First-principles data

CsYZnTe3 [No. 63], Bi atom occupying an Y lattice site (Bi_Y), 1/6 substitution
functional: r²SCAN
a-axis lattice constant: 4.437 Å
b lattice parameter: 17.09 Å
c lattice constant: 11.75 Å
average distance from the dopant site to its 6 nearest neighbors: 3.121 Å
relative change in volume per atom: 0.443 %

In3SeF7 [No. 156]
functional: HSE06+D3
calculated lowest direct band-gap energy E_dir: 4.027 eV

TaIr5(100) surface [No. 65], film thickness 3.9 Å
functional: MS0
vacuum work function: 5.13 eV

m-ZrO2(110) surface, film thickness 3.6 Å
functional: r²SCAN+D3(BJ)-ATM
electron affinity χ: 2.40 eV
measured: ZrO2 (phase not stated): electron affinity = 2.4 eV

In2Ga2Se5Te [No. 8]
functional: BEEF-vdW
remark: doubtful: it includes the strain energy of another functional's geometry
formation energy from the elements: -0.43 eV/atom

LuVO4 [No. 15]
functional: TASK
calculated widest DOS gap near the Fermi level E_F: 3.242 eV
calculated E_gap (HOMO-LUMO): 3.242 eV
measured: LuVO4 (I41/amd): band gap = 3.79 eV (normal-incidence reflectance maximum)

Ti5MnIr6 [Immm], Pd substituting for Ir (13-fold site), 1 in 12
functional: HSE06
electronic density of states near the Fermi level (within about 0.4 eV): 0.350 states/eV per atom
spin polarization P close to the Fermi level: 2.00 %
total spin moment m_s of the cell: 7.27 Bohr magnetons
maximum local spin moment: 4.299 Bohr magnetons

TaCu3 [No. 123], neutral vacant Cu site (Va_Cu) (13-fold site), supercell size: 32 atoms, chemical potential limit: Cu-rich
functional: rMS-RPBEl
remark: doubtful: it includes the strain energy of another functional's geometry
formation energy: 1.42 eV

Ga6Te4SeS, freestanding sheet
functional: r²SCAN
remark: doubtful
ionization energy: 5.56 eV

AgSnCrSe3 [Cmcm]
functional: PET-OMat-S (machine-learned potential)
volume: 24.3 Å³/atom

TiMnCu4In2 [P4/mmm], Hf substituting for Ti, 1 in 4
functional: PBEsol
substitutional energy: -0.07 eV

Ag4Al3 [No. 69]
functional: PBEsol
electronic density of states near the Fermi level (within about 0.4 eV): 0.263 states/eV per atom